When the (010) surface of SrCl2 (space group Pnnm) (13.3 Å film) is calculated with HSE06@PBE, the ionization potential (IP) is 8.56 eV.
We ran WC on the (100) surface plane of ordered In0.4Ga0.6P (space group Imm2, #44) (film thickness 8.0 Å) and found that its ionization potential (IP) is 5.32 eV.
When the (010) surface plane of NaCdSb (space group Pnma, #62) (film thickness 11.8 Å) is calculated with r2SCAN meta-GGA, the ionization potential (IP) is 4.07 eV.
We ran PW91 on a (010) film of SnSiO4 (about 9 Å thick ({100} on the underlying tetragonal axes)) and found that its ionization potential (IP) is 7.87 eV.
We ran DFT (PBEsol) on the (11-20) surface plane of Cd2AsCl (space group R3m, #160) (film thickness 6.6 Å) and found that its ionization potential (IP) is 5.36 eV.
When GaS (P63/mmc) is measured, the ionisation energy is 6.5 eV (ultraviolet photoemission in ultrahigh vacuum). When an atomically thin sheet of GaS (space group P-6m2, #187) (2-layer slab) is calculated with DFT-LDA, the ionization potential (IP) is 5.96 eV.
When the (100) surface of SnSi3 (space group Pmma) (4.0 Å film, hydrogen-capped) is calculated with RPBE, the ionization potential (IP) is 5.00 eV.
When an atomically thin sheet of CrFeBr6 (space group R3, #146) (1 ML) is calculated with DFT-LDA (remark: not the ground state), the ionization potential (IP) is 6.35 eV.